{"formula": "U2TiC2", "sg": "C2", "xc": "DFT (r2SCAN)", "E_form [eV per atom]": -0.5}
{"formula": "Ba2GaSe3", "sg": "Cmce", "xc": "DFT (r2SCAN)", "D_calc [g/cm3]": 4.79, "ΔE vs. competing phases [meV per atom]": 69, "cohesive energy (E_coh) [eV per atom]": 4.17}
{"formula": "CrTcOF5", "sg": "No. 13", "xc": "r2SCAN+U", "compression modulus [GPa]": 41}
{"formula": "Cu4MgO5", "sg": "No. 15", "xc": "DFT (r2SCAN)", "modulus of elasticity in shear [GPa]": 49, "E [GPa]": 128}
{"formula": "Na7VO6 (114) surface", "sg": "No. 134", "xc": "DFT (r2SCAN)", "remark": "may be polar", "surface formation energy [J/m2]": 0.5}
{"formula": "Nb33B6N14", "sg": "No. 150", "xc": "DFT (r2SCAN)", "modulus of elasticity in shear [GPa]": 130.3, "E [GPa]": 336}
{"formula": "zabuyelite (lithium carbonate)", "sg": "No. 15", "experiment": "bulk modulus 31.5 GPa (powder, high-pressure neutron diffraction)", "xc": "DFT (r2SCAN)", "modulus of volume elasticity [GPa]": 60, "modulus of elasticity in shear [GPa]": 27, "E [GPa]": 71}
{"formula": "(NH4)2K3Al4TaF22", "sg": "No. 1", "xc": "hybrid DFT (HSE06)", "computed direct band gap [eV]": 6.94, "D_calc [g/cm3]": 2.94, "ΔE vs. competing phases [meV per atom]": 24}
{"formula": "Ba3WO6", "sg": "P21/c", "xc": "DFT (r2SCAN)", "D_calc [g/cm3]": 6.77, "ΔE vs. competing phases [meV per atom]": 27, "cohesive energy (E_coh) [eV per atom]": 6.01}
{"formula": "Mn2Pd3S6", "sg": "No. 166", "xc": "the RPA on the rivals' mixture (on r2SCAN's orbitals)", "energy above the mixture of competing phases (RPA) [meV per atom]": 76}
{"formula": "Fe2Ga2Ge3", "sg": "P-4m2", "xc": "DFT (r2SCAN)", "D_calc [g/cm3]": 6.24, "ΔE vs. competing phases [meV per atom]": 80, "cohesive energy (E_coh) [eV per atom]": 3.79, "total DOS at the Fermi energy [per eV per atom]": 0.29}
{"formula": "AgRuO(PO4)", "sg": "C2/m", "xc": "r2SCAN+rVV10", "D_calc [g/cm3]": 5.85, "ΔE vs. competing phases [meV per atom]": 68, "cohesive energy (E_coh) [eV per atom]": 4.94}
{"formula": "Mn4Fe4C", "sg": "No. 139", "xc": "DFT (r2SCAN)", "compression modulus [GPa]": 167}
{"formula": "metaboric acid", "sg": "No. 29", "xc": "DFT (r2SCAN)", "compression modulus [GPa]": 78}
{"formula": "Be4P2S", "sg": "No. 137", "xc": "diffusion Monte Carlo on cohesion (with LDA's fixed nodes)", "atomisation energy per atom calculated with diffusion QMC [eV per atom]": 3.89}
{"formula": "TiSiOF6", "sg": "No. 2", "xc": "r2SCAN+rVV10", "E_form [eV per atom]": -3.5}
{"formula": "Eu3Dy2Si3", "sg": "No. 140", "xc": "DFT (r2SCAN)", "V/N [Å³/atom]": 26}
{"formula": "Ag2AlBO4", "sg": "No. 134", "xc": "DFT (r2SCAN)", "V/N [Å³/atom]": 12}
{"formula": "MgCoCu", "sg": "No. 115", "xc": "DFT (r2SCAN)", "modulus of elasticity in shear [GPa]": 49, "E [GPa]": 127}
{"formula": "MnFe3Si4", "sg": "No. 146", "xc": "DFT (r2SCAN)", "magnetic moment [μB/atom]": 0.6}
{"formula": "NaSrRuSiO6", "sg": "No. 216", "xc": "hybrid DFT (HSE06)", "computed direct band gap [eV]": 2.18, "D_calc [g/cm3]": 5.43, "ΔE vs. competing phases [meV per atom]": 192}
{"formula": "In2B", "sg": "C2", "xc": "DFT-PBEsol", "magnetic moment [μB/atom]": 0.0}
{"formula": "Li3Ti4Mo16S32", "sg": "No. 215", "xc": "a learned potential, on a structure that the potential relaxed and DFT didn't", "V_MLIP (MLIP-relaxed geometry, not DFT-relaxed) [Å³/atom]": 17.69, "MLFF formation energy E_form of the MLFF-optimised structure without DFT re-optimisation [eV per atom]": -0.933, "MLP-predicted formation energy with respect to competing phases for a structure relaxed by the MLP only, without DFT [meV per atom]": 128}
{"formula": "Cu8Bi", "sg": "No. 162", "case": "no spin", "xc": "optB86b-vdW", "E_form [eV per atom]": 0.2}
{"formula": "WNiCu2", "sg": "No. 6", "xc": "DFT (r2SCAN)", "E_form [eV per atom]": 0.0}
{"formula": "TaCo6Ni", "sg": "No. 123", "xc": "DFT (r2SCAN)", "modulus of elasticity in shear [GPa]": 108, "E [GPa]": 280}
{"formula": "MgSiO3", "sg": "C2/m", "experiment": "MgSiO3 (enstatite, Pbca): band gap 8.8 eV (300 K, normal-incidence specular reflectance)", "xc": "hybrid DFT (HSE06)", "computed direct band gap [eV]": 6.68}
{"formula": "Ba3TeS2 (001) surface", "sg": "No. 62", "xc": "DFT (r2SCAN)", "surface formation energy [J/m2]": 0.3}
{"formula": "Cu3SnO5", "sg": "P212121", "xc": "r2SCAN+U", "site magnetic moment (max.) [μB]": 0.71, "saturation magnetization [T]": 0.00, "energy of the lowest non-ferromagnetic order relative to the ferromagnetic state [meV per magnetic atom]": -6}
{"formula": "chalcopyrite lithium gallium telluride", "xc": "an optimally tuned hybrid (PBE-based)", "tuned amount of Fock exchange in the short range [%]": 35.2, "WF spread Ω for the orbital used to tune the hybrid [Å²]": 2.90}
{"formula": "FeCo2Sn3", "sg": "No. 65", "case": "double counting: fixed, bands: pbesol, kelvin: 600", "xc": "PBEsol+DMFT at 600 K with a fixed double counting, paramagnetic", "computed paramagnetic-phase band gap from dynamical mean-field theory [eV]": 0.0, "DMFT mass enhancement": 3.29, "γ per formula unit (DMFT) [mJ/(mol K²)]": 107.5, "maximum single-axis long-lived local moment of the paramagnetic phase from DMFT [μB]": 1.91, "largest unscreened (instantaneous) local moment along one axis within DMFT [μB]": 2.32}
{"formula": "Na4CaCd3Zr2O10", "sg": "No. 2", "xc": "hybrid DFT (HSE06)", "magnetic moment [μB/atom]": 0.0}